{"compound": "tetragonal potassium tetrachlorochromate(II) (K2CrCl4)", "space_group": "P4/mmm", "measured": "K2CrCl4 (phase not stated): formation enthalpy -303.6 kcal/mol", "method": "r2SCAN+rVV10", "formation enthalpy [eV per atom]": -1.93}
{"compound": "trigonal bismuth tellurobromide (BiTeBr)", "space_group": "P3m1", "method": "HSE06 with spin-orbit coupling", "E_g,dir − E_g (HSE06+SOC) [eV]": 0.03, "HSE06 energy gap without minus with spin-orbit interaction [eV]": 1.09}
{"compound": "CsCl", "space_group": "Amm2", "measured": "CsCl (Pm-3m): density 4 g/cm³, cohesive energy 151.3 kcal/mol", "method": "r2SCAN+rVV10", "crystal density [g cm⁻³]": 3.77, "energy relative to the most stable decomposition products [meV/atom]": 35, "energy of cohesion [eV per atom]": 3.35}
{"compound": "WCl3", "space_group": "Pm-3m", "method": "r2SCAN+U", "crystal density [g cm⁻³]": 4.05}
{"compound": "NiAs-type nickel(II) telluride", "measured": "formation enthalpy -37.6 kJ/mol (NiAs type, 298 K)", "method": "PBEsol", "formation enthalpy [eV per atom]": -0.22}
{"compound": "Os2B", "space_group": "P63/mmc", "system": "no spin", "method": "r2SCAN", "average volume per atom [Å³ per atom]": 11.6}
{"compound": "rhombohedral Ba2CeWO6 (barium cerium tungsten oxide)", "space_group": "R-3", "method": "r2SCAN+U", "magnetic moment per atom [μB per atom]": 0.20}
{"compound": "cubic Al5Hf3O9N3", "space_group": "I213", "method": "HSE06", "magnetic moment per atom [μB per atom]": 0.00}
{"compound": "cubic double perovskite NaBa2OsO6", "measured": "volume 14.23 Å³/atom (diffraction)", "method": "r2SCAN", "average volume per atom [Å³ per atom]": 14.2}
{"compound": "monoclinic SrBiCuOSe2", "space_group": "P21/m", "method": "r2SCAN+rVV10", "formation enthalpy [eV per atom]": -1.33}
{"compound": "hexagonal Ca2Ir3Pt3B4 (calcium iridium platinum boride)", "space_group": "P6/mmm", "method": "r2SCAN", "shear modulus μ [GPa]": 107, "Young's modulus (Y) [GPa]": 277}
{"compound": "rhombohedral Na2Mn3Cl8 (sodium manganese chloride)", "space_group": "R-3m", "method": "PBE", "crystal density [g cm⁻³]": 2.55, "energy relative to the most stable decomposition products [meV/atom]": 4, "energy of cohesion [eV per atom]": 3.29}
{"compound": "monoclinic TbMoO4Cl", "space_group": "C2/m", "method": "r2SCAN", "remark": "4f moments left out", "magnetic moment per atom [μB per atom]": 0.00}
{"compound": "PrAcN2", "space_group": "Cmmm", "method": "r2SCAN", "remark": "4f moments left out", "magnetic moment per atom [μB per atom]": 0.00}
{"compound": "tetragonal scandium niobate (ScNbO4)", "space_group": "I-4m2", "measured": "ScNbO4 (monoclinic wolframite-type, P2/c): band gap 4.8 eV (powder, UV-vis diffuse reflectance)", "method": "HSE06", "calculated direct gap E_g^dir [eV]": 3.80, "crystal density [g cm⁻³]": 4.28, "energy relative to the most stable decomposition products [meV/atom]": 24}
{"compound": "cubic Nb-Ni-Ga compound NbNi4Ga3", "space_group": "Im-3m", "method": "PBE", "K_0 [GPa]": 162}
{"compound": "tetragonal Sr3Sc2O5Cl2", "space_group": "I4/mmm", "method": "r2SCAN0", "magnetic moment per atom [μB per atom]": 0.00}
{"compound": "Na2CoGeO4", "space_group": "Pc", "method": "r2SCAN+U", "crystal density [g cm⁻³]": 3.75, "energy relative to the most stable decomposition products [meV/atom]": -14}
{"compound": "hexagonal TiCoP (titanium cobalt phosphide)", "space_group": "P-62m", "method": "r2SCAN", "crystal density [g cm⁻³]": 6.30, "energy relative to the most stable decomposition products [meV/atom]": 72, "energy of cohesion [eV per atom]": 5.32, "density of states at the Fermi level [per eV per atom]": 0.40}
{"compound": "orthorhombic magnesium hydroxide (Mg(OH)2)", "space_group": "Fdd2", "measured": "Mg(OH)2 (P-3m1): volume 8.15 Å³/atom (diffraction)", "method": "r2SCAN+rVV10", "average volume per atom [Å³ per atom]": 7.3}
{"compound": "K4WO4Te", "space_group": "Pm", "method": "HSE06", "calculated direct gap E_g^dir [eV]": 3.08}
{"compound": "triclinic NaF2(BF4)", "space_group": "P-1", "method": "r2SCAN", "crystal density [g cm⁻³]": 2.29, "energy relative to the most stable decomposition products [meV/atom]": 20, "energy of cohesion [eV per atom]": 3.94}
{"compound": "betaII-lithium zinc silicate", "method": "r2SCAN", "average volume per atom [Å³ per atom]": 10.1}
{"compound": "cubic Li2MgGe (lithium magnesium germanide)", "space_group": "Fm-3m", "method": "PBE", "formation enthalpy [eV per atom]": -0.29}